Formula	Space group	System	Theory	Remark	Highest-frequency Γ mode without LO–TO splitting [cm⁻¹]	observed
Y2PdAg	P4/mmm	+2% biaxial strain in the (110) plane	r2SCAN	without LO-TO splitting	164	-
TiV2Sb	Ama2	-	PET-OMat-S (machine-learned potential)	without LO-TO splitting	287	-
Si	C2/m	-	PBEsol	without LO-TO splitting	532	Si (Fd-3m): highest zone-centre phonon = 520.9 cm⁻¹ (Raman)
BaSb2O6	P4/mmm	(001)-plane biaxial strain: +2%, cell clamped out of plane	r2SCAN	without LO-TO splitting	870	-
TiMo4Al3	I4/mmm	-	PET-OMat-S (machine-learned potential)	without LO-TO splitting	375	-
Mo2Ag2Cu	I4mm	+1.6% [001] uniaxial strain	MACE-MPA-0 (machine-learned potential)	without LO-TO splitting	188	-
Ca2NiPd	Fm-3m	in the Ca2PtPd lattice	PBEsol	without LO-TO splitting	217	-
NbAgRu	P63/mmc	-	r2SCAN	without LO-TO splitting	232	-